Calculated properties

TiGeO4 in Cmmm by rigid-ion Morse (force field) → volume 10 Å³ per atom
Mg2SiO4 in P-3m1, ε_biax = +1.5% in the (10-10) plane by rigid-ion Morse (force field) → volume 11 Å³ per atom [experimental value: unstrained Mg2SiO4 (Pnma): volume 10.37 Å³/atom (298 K, diffraction)]